Simulation summary

hexagonal zinc telluride (No. 186), ε_biax = +0.8% in the (0001) plane by PBE -> volume per atom 30 Å³ per atom; vs expt.: unstrained ZnTe (P63mc): volume 27.59 Å³/atom (diffraction)
PdTe2 (P-3m1), at 3 GPa by PET-MAD-S 1.6 (machine-learned potential) -> volume per atom 24 Å³ per atom; vs expt.: PdTe2 (P-3m1) at ambient pressure: volume 23.90 Å³/atom (113 K, diffraction)
K₄HgP₂ (No. 166) by HSE06@PBE -> calculated band gap Eg 1.5 eV
ordered GaTe₀.₅Se₀.₅, sheet by PBE (remark: without LO-TO splitting) -> highest phonon wavenumber at q = 0 (without LO–TO splitting) 284 1/cm
GeZr2NbO8 (P-4m2) by MACE-MPA-0 (machine-learned potential) -> wavenumber of the lowest-lying optical phonon at the Brillouin zone centre (negative if imaginary) -66.41 1/cm
InGaSeTe (P4/mmm) by r2SCAN -> volume per atom 26 Å³ per atom
Li₃Ag (No. 139) by PBE+D3(BJ) -> D(E) averaged from about 0.2 eV below to about 0.2 eV above EF 0.360 states/eV per atom, mean carrier speed at the Fermi energy 8.090 10⁵ m/s, VRH shear modulus G 12.04 GPa, Hill Young's modulus EH 32.07 GPa, energy relative to the P63/mmc phase -7.98 meV per atom, Poisson's ratio νH in the Hill approximation 0.332
WMoN (No. 109), +1% uniaxial strain parallel to [110] by PBEsol -> volume per atom 12 Å³ per atom